Within SevenNet-l3i5 (machine-learned potential), In<sub>2</sub>Ga<sub>2</sub>Sr [Imm2, #44] (ε<sub>biax</sub> = -0.8% in the (010) plane) is found to have an atomic volume of 25.8 Å3/atom.
Within PBEsol, Al<sub>3</sub>PAsSb [P3m1, #156] is found to have an atomic volume of 24.0 Å3/atom.
Within PBE, NiTaHf [Amm2, #38] is found to have an atomic volume of 17.0 Å3/atom.
GdBaSi<sub>4</sub> [Immm, #71] (ε<sub>biax</sub> = -1% in the (010) plane) was studied in SevenNet-0 (machine-learned potential) (remark: doubtful: it relaxed to a cell whose proportions differ from the given one's by over 8%), where its atomic volume equals 22.4 Å3/atom.
AlRu<sub>3</sub> [Fm-3m, #225] was studied in LDA, where its atomic volume equals 13.3 Å3/atom.
Within SevenNet-l3i5 (machine-learned potential), PtPdNi2 [C2/m] (-1% uniaxial strain along [100]) is found to have an atomic volume of 13.5 Å3/atom.
When TaGe2 (P6222) is measured, the volume is 15.79 Å³/atom (diffraction). TaGe2 [I4/mmm] was studied in rev-vdW-DF2, where its atomic volume equals 16.7 Å3/atom.
InAuSTe [R3m, #160] (at p = 4.5 GPa) was studied in PBE, where its atomic volume equals 26.8 Å3/atom.
Within PBEsol, GeSi<sub>2</sub>N<sub>4</sub> [Cc, #9] (uniaxially strained by -3% along [001]) is found to have an atomic volume of 10.0 Å3/atom.
AlGaP<sub>2</sub> [P-4m2, #115] (ε<sub>biax</sub> = +1% in the (001) plane) was studied in LDA, where its atomic volume equals 20.2 Å3/atom.
Within PBE, Re2Fe21C6 [Fm-3m] is found to have an atomic volume of 9.8 Å3/atom.
As measured, Bi2GdO4Br (P4/mmm) has a volume of 17.40 Å³/atom (diffraction). Within MACE-MPA-0 (machine-learned potential), Bi<sub>2</sub>GdO<sub>4</sub>Br [P4/mmm, #123] is found to have an atomic volume of 18.1 Å3/atom.
Ag<sub>2</sub>LiCsCl<sub>6</sub> [I-4m2, #119] (at p = 1.5 GPa) was studied in r²SCAN+rVV10, where its atomic volume equals 24.9 Å3/atom.
TiGeO4 [Pmn21] was studied in rigid-ion Morse (force field), where its atomic volume equals 9.9 Å3/atom.
InAgRbCsF<sub>6</sub> [F-43m, #216] was studied in PBEsol, where its atomic volume equals 18.0 Å3/atom.
Mg<sub>3</sub>SeTe<sub>2</sub> [Imm2, #44] (ε<sub>biax</sub> = +2.25% in the (010) plane) was studied in PBEsol, where its atomic volume equals 31.5 Å3/atom.
Within SevenNet-0 (machine-learned potential), Ge2SSe3 [C2] (+1% biaxial strain in the (100) plane) is found to have an atomic volume of 28.7 Å3/atom.
Within PBE+D3(BJ), MoNbSe<sub>3</sub>Te [P3m1, #156] (ε<sub>biax</sub> = +1.6% in the (0001) plane) is found to have an atomic volume of 22.0 Å3/atom.
Within SevenNet-l3i5 (machine-learned potential), ZnMnAs [P4/nmm] is found to have an atomic volume of 16.1 Å3/atom.
Within PBE, MgSiN<sub>2</sub> [R-3m, #166] is found to have an atomic volume of 8.6 Å3/atom.
Within r²SCAN, K<sub>2</sub>Br<sub>3</sub> [R-3c, #167] is found to have an atomic volume of 35.8 Å3/atom.
Within r²SCAN, Na2CdSe2O6 [R-3m] is found to have an atomic volume of 14.6 Å3/atom.
Within WC, TiMo [R-3m] is found to have an atomic volume of 15.8 Å3/atom.
Within PBEsol, In<sub>2</sub>GaAlO<sub>6</sub> [P-6m2] (uniaxial strain ε = +1.5% along [0001]) is found to have an atomic volume of 11.3 Å3/atom.
SnCdSiGeO<sub>7</sub> [P1, #1] (uniaxially strained by +1.2% along [010]) was studied in r²SCAN, where its atomic volume equals 12.5 Å3/atom.
Within r²SCAN, Pa<sub>3</sub>Sb<sub>4</sub> [I-43d, #220] (uniaxially strained by -0.5% along [110]) is found to have an atomic volume of 27.3 Å3/atom.
Within PBE, TiHfN<sub>2</sub> [Pmmn, #59] is found to have an atomic volume of 10.7 Å3/atom.
Within PBE, Ag<sub>2</sub>BrI [R3m, #160] is found to have an atomic volume of 34.0 Å3/atom.
Within r²SCAN, SnGeS3Se [Ima2] is found to have an atomic volume of 22.6 Å3/atom.
Co<sub>4</sub>TaNb [F-43m, #216] was studied in SevenNet-0 (machine-learned potential), where its atomic volume equals 12.8 Å3/atom.
As measured, MgS (Fm-3m) has a volume of 17.61 Å³/atom (diffraction). rock salt MgS [Fm-3m, #225] was studied in PBE, where its atomic volume equals 18.2 Å3/atom.
SnSc<sub>2</sub>BaO<sub>6</sub> [R32, #155] (at p = 16 GPa) was studied in rigid-ion Morse (force field), where its atomic volume equals 12.1 Å3/atom.